- AsCaPPd5Y (space group P4mm, No. 99): MACE-MPA-0 (machine-learned potential) ΔHf -0.80 eV per atom
- CN3Ti2V2 (space group Cmmm, No. 65): TPSS density of electronic states g(E) within roughly 0.2 eV on either side of the Fermi level 0.519 states/eV per atom
- La2YBiTe2 (space group Imm2), +1.2% uniaxial strain along [001]: PBEsol cell volume per atom 32.1 Å^3/atom
- Ag2GeMgSe4 (space group Fmm2, No. 42): MS1 median optical transition energy 4.610 eV
- CsScH2P2O8 (space group P21/c), +1.5% uniaxial strain along [100]: HSE06 (remark: doubtful) conduction-band effective mass 8.01 m_e
- SrNdPd2As2 (space group Imm2): HSE06 density of electronic states g(E) within roughly 0.4 eV on either side of the Fermi level 0.236 states/eV per atom, spin polarisation in the vicinity of the Fermi level 1.87 %, largest atomic spin magnetic moment 3.041 μB
- Cr2Ru (space group Fd-3m), at 4.5 GPa: LDA density of electronic states g(E) within roughly 0.2 eV on either side of the Fermi level 0.716 states/eV per atom
- CdCs2Pb (space group Cmcm, No. 63): SG4 elastic-constant Debye temperature TD 88.77 K
- Ca2O4Sn (space group I4/mmm, No. 139), at p = 16 GPa: WC K0 196 GPa [lab value: Ca2O4Sn (orthorhombic Pb2PtO4-type, Pbam): bulk modulus = 125 GPa (300 K, high-pressure synchrotron powder XRD)]
- BiIn2IrO8 (space group Cmmm, No. 65): SevenNet-l3i5 (machine-learned potential) Hill-averaged shear modulus GH 60.45 GPa, E_Hill 160.7 GPa, Poisson's ratio (Hill) 0.329, polycrystalline longitudinal elastic wave velocity vl 5.464 km s⁻¹, polycrystalline shear wave velocity 2.757 km s⁻¹, elastic-constant Debye temperature TD 389.4 K
- 3R-NbS2, at p = 4 GPa: MN15-L R(589 nm) 24.95 %, n at 589 nm 2.945, k at 589 nm 0.364, n at 193 nm 2.138, k at 193 nm 2.347
- Rb2TlAs (space group Amm2), on the lattice of Cs2TlAs: PBEsol elastic-constant Debye temperature TD 108.6 K
- C3Ge2Sn3 (space group Pm, No. 6), uniaxial strain ∥ [100]: +1.5%, transverse dimensions constant: rVV10 density of electronic states g(E) within roughly 0.2 eV on either side of the Fermi level 0.070 states/eV per atom
- Hg5MgSeTe5 (space group P3m1, No. 156), -0.75% [1-100] uniaxial strain: HSE06 computed energy band gap 0.18 eV
- Bi2Ge2O7 (space group Fd-3m): mBJ computed minimum vertical band gap 4.133 eV
- O6Sc3V (space group R3, No. 146): PBEsol computed energy band gap 0.00 eV
- Bi2Hf3Sc (space group P-4m2, No. 115): rSCAN density of electronic states g(E) within roughly 0.2 eV on either side of the Fermi level 0.863 states/eV per atom
- Cd4PbTe5 (space group R-3m), at 4.5 GPa: r2SCAN cell volume per atom 27.2 Å^3/atom
- Cd3N4W (space group I-42m, No. 121): HSE12s cell volume per atom 15.2 Å^3/atom
- NSr2 (space group R-3m, No. 166), same cell size and shape as Ca2N: r2SCAN+D3(BJ) mean nearest-neighbor separation 2.480 Å, average distance from the Sr site to its 3 nearest neighbors 2.480 Å
- Cr6NiPt (space group Pm-3, No. 200): PET-OMat-S (machine-learned potential) (remark: without LO-TO splitting) highest phonon wavenumber at q = 0 (without LO–TO splitting) 280 cm-1
- As2B5PSb2 (space group Imm2, No. 44): r2SCAN computed minimum vertical band gap 0.504 eV
- CoNi3Ru4 (space group Imm2, No. 44): PBEsol ΔHf 0.16 eV per atom
- AlAu2F5 (space group Immm, No. 71): PET-MAD-S 1.6 (machine-learned potential) wavenumber of the lowest-lying optical phonon at the Brillouin zone centre (negative if imaginary) 34.58 cm-1